Computed values

- Al3AsInSb3 in Amm2: GGA-PBEsol calculated largest eigenvalue gap in the neighborhood of the Fermi level 0.331 eV, calculated energy separation between the highest filled and lowest empty states 0.331 eV
- C6Mn2N6Ru in P-31m, neutral point defect N_C, 30-atom supercell: HSE calculated largest eigenvalue gap in the neighborhood of the Fermi level 2.202 eV, calculated energy separation between the highest filled and lowest empty states 2.043 eV, net magnetic moment of the simulation cell (spin only) 1 Bohr magnetons, highest spin moment of any atom 4.480 Bohr magnetons
- orthorhombic beryllium silicon nitride, point defect Re_Si, 1-in-8 replacement: DSH (remark: doubtful) calculated largest eigenvalue gap in the neighborhood of the Fermi level 2.860 eV
- Ge3SeSnTe3 in Cm: HSE calculated largest eigenvalue gap in the neighborhood of the Fermi level 0.442 eV, calculated energy separation between the highest filled and lowest empty states 0.442 eV
- monocalcium aluminate in P21/m, point defect Ti_Ca, 1-in-4 replacement: HSE calculated largest eigenvalue gap in the neighborhood of the Fermi level 3.361 eV, calculated energy separation between the highest filled and lowest empty states 3.361 eV, net magnetic moment of the simulation cell (spin only) 2 Bohr magnetons, highest spin moment of any atom 1.554 Bohr magnetons
- Cd2ORb2Se2 in C2/m, point defect P_Se, 1-in-8 replacement: HSE calculated largest eigenvalue gap in the neighborhood of the Fermi level 1.049 eV, calculated energy separation between the highest filled and lowest empty states 0.818 eV, net magnetic moment of the simulation cell (spin only) 1 Bohr magnetons, highest spin moment of any atom 0.298 Bohr magnetons
- F5ScSn in C2/c, neutral point defect Sc_i, 28-atom supercell: GGA-PBEsol calculated largest eigenvalue gap in the neighborhood of the Fermi level 2.149 eV, calculated energy separation between the highest filled and lowest empty states 0.289 eV
- Al5As7Ga3P in Pm: HSE calculated largest eigenvalue gap in the neighborhood of the Fermi level 1.977 eV, calculated energy separation between the highest filled and lowest empty states 1.977 eV
- Pb2Se2SnTe in P3m1, point defect Cu_Sn, 1-in-4 replacement: HSE calculated largest eigenvalue gap in the neighborhood of the Fermi level 0.430 eV, calculated energy separation between the highest filled and lowest empty states 0.000 eV
- ilmenite-type LiNbO3 in R-3, Se substituting for Nb, 1 in 8: evGW0@r2SCAN calculated largest eigenvalue gap in the neighborhood of the Fermi level 2.561 eV, calculated energy separation between the highest filled and lowest empty states 2.206 eV; vs measured: undoped LiNbO3 (R3c): band gap 4.0 eV (approximate)
- LaO6Sc3 in R3, neutral point defect Vac_Sc (site 1 of 3), 40-atom supercell: HSE calculated largest eigenvalue gap in the neighborhood of the Fermi level 3.637 eV, calculated energy separation between the highest filled and lowest empty states 2.020 eV, net magnetic moment of the simulation cell (spin only) 3 Bohr magnetons, highest spin moment of any atom 0.655 Bohr magnetons
- BrCl3Zn2 in Pmm2: r2SCANh calculated largest eigenvalue gap in the neighborhood of the Fermi level 4.300 eV, calculated energy separation between the highest filled and lowest empty states 4.300 eV
- rock salt calcia: HISS calculated largest eigenvalue gap in the neighborhood of the Fermi level 6.193 eV, calculated energy separation between the highest filled and lowest empty states 6.193 eV; vs measured: band gap 7.0 eV (NaCl type, approximate value)
- GaAl4P2As3 in Cm, Zn substituting for Al (site 3 of 4), 1 in 12: r2SCAN+D3(BJ)-ATM calculated largest eigenvalue gap in the neighborhood of the Fermi level 1.765 eV, calculated energy separation between the highest filled and lowest empty states 0.000 eV
- Y6ScAlN8 in R-3m, neutral Sc-on-Y antisite (site 3 of 3), 48-atom cell: HSE calculated largest eigenvalue gap in the neighborhood of the Fermi level 1.181 eV, calculated energy separation between the highest filled and lowest empty states 1.181 eV
- K2Li2O4Rh in C2/m: HSE (remark: doubtful) calculated largest eigenvalue gap in the neighborhood of the Fermi level 1.199 eV
- H6NC2OCl in P21/m: DD-r2SCANH calculated largest eigenvalue gap in the neighborhood of the Fermi level 8.129 eV, calculated energy separation between the highest filled and lowest empty states 8.129 eV
- AsOYZn in R-3m, neutral point defect Vac_As, 32-atom supercell: HSE calculated largest eigenvalue gap in the neighborhood of the Fermi level 0.363 eV, calculated energy separation between the highest filled and lowest empty states 0.000 eV; vs measured: undoped AsOYZn (P4/nmm): band gap 1.9 eV (optical)
- Al2As5B4P in Cm, point defect Sb_As (site 3 of 5), 1-in-15 replacement: MN12-SX calculated largest eigenvalue gap in the neighborhood of the Fermi level 1.183 eV, calculated energy separation between the highest filled and lowest empty states 1.183 eV
- CdZn4Se2Te3 in Cm: r²SCAN calculated largest eigenvalue gap in the neighborhood of the Fermi level 1.338 eV, calculated energy separation between the highest filled and lowest empty states 1.338 eV
- sodium yttrium oxide in C2/c, neutral point defect Vac_Y (site 1 of 2), 32-atom supercell: PBE0 calculated largest eigenvalue gap in the neighborhood of the Fermi level 4.383 eV, calculated energy separation between the highest filled and lowest empty states 0.466 eV, net magnetic moment of the simulation cell (spin only) 3 Bohr magnetons, highest spin moment of any atom 0.725 Bohr magnetons
- AlCa2GeP in P21/m, point defect Hg_Al, x_Hg = 12.5%: HSE calculated largest eigenvalue gap in the neighborhood of the Fermi level 0.386 eV, calculated energy separation between the highest filled and lowest empty states 0.000 eV
- Cu2BiInSe4 in I-42m, Sb substituting for Bi, 1 in 4: HSE06+SOC (remark: doubtful: the step to a band edge, which was taken from another method's bands, may not hold here) calculated largest eigenvalue gap in the neighborhood of the Fermi level 1.118 eV, calculated energy separation between the highest filled and lowest empty states 1.118 eV
- Sc3InAl2N6 in P2/m: B3LYP calculated largest eigenvalue gap in the neighborhood of the Fermi level 2.432 eV, calculated energy separation between the highest filled and lowest empty states 2.432 eV